Simulation summary

Calculations on Pb2RuZrO6 in I4/m (on the lattice of Pb2RuTiO6) with RPBE yield a net magnetic moment μ of 0.20 μB/atom.

Calculations on SmTe in Fm-3m with r2SCAN meta-GGA yield a net magnetic moment μ of 2.95 μB/atom.

With r2SCAN+rVV10, we obtain for CoLi2Se2 in P-4m2 (remark: not the ground state) a net magnetic moment μ of 0.60 μB/atom.

Calculations on a free-standing 2D crystal of CSiSnV with DFT (PBE) (remark: not the ground state) yield a net magnetic moment μ of 0.58 μB/atom.

With PW91, we obtain for CoRh in Cmmm a net magnetic moment μ of 1.16 μB/atom.

With PBE+U, we obtain for Al2Co3Fe12Gd2 in R-3m a net magnetic moment μ of 0.81 μB/atom.

With PBE+U, we obtain for SrPbMn4O6 in Cmmm a net magnetic moment μ of 1.45 μB/atom.

With DFT (PBEsol), we obtain for Ag3Co3Fe2 in P4mm a net magnetic moment μ of 1.37 μB/atom.

With DFT (PBEsol), we obtain for VGeO4 in Cmmm a net magnetic moment μ of 0.16 μB/atom.

Calculations on Fe2MnSi in R-3m ((11-20) in-plane biaxial strain of +0.75%) with DFT (PBE) (remark: doubtful) yield a net magnetic moment μ of 0.00 μB/atom. Measurements on unstrained Fe2MnSi (Fm-3m) find a saturation moment per atom of 0.55 μB (polycrystal, 3 K, vibrating sample magnetometry).

With r2SCAN meta-GGA, we obtain for NbS4V in P21/c a net magnetic moment μ of 0.33 μB/atom.

Calculations on NdAuPb in P63mc with r2SCAN+D3(BJ) yield a net magnetic moment μ of 1.14 μB/atom.

With DFT (PBE), we obtain for O4TiV in Cmmm (cell parameters taken from ZrTiO4) a net magnetic moment μ of 0.17 μB/atom.

Calculations on murashkoite (FeP) with DFT-LDA (remark: not the ground state) yield a net magnetic moment μ of 0.18 μB/atom.

With DFT-LDA, we obtain for Fe2NiPt in Cmmm a net magnetic moment μ of 1.58 μB/atom.

Calculations on BaBiFeO6Pb in F-43m with DFT (PBE) yield a net magnetic moment μ of 0.30 μB/atom.